crystal  symmetry  system  experiment  method  computed largest energy gap near the Fermi level [eV]  computed E$_{gap}$ (HOMO-LUMO) [eV]
2H-MoTe2  P63/mmc  Sb substituting for Te, 1 in 16  undoped MoTe2 (2H, P63/mmc): band gap 1.0 eV  optB88-vdW  0.345  0.000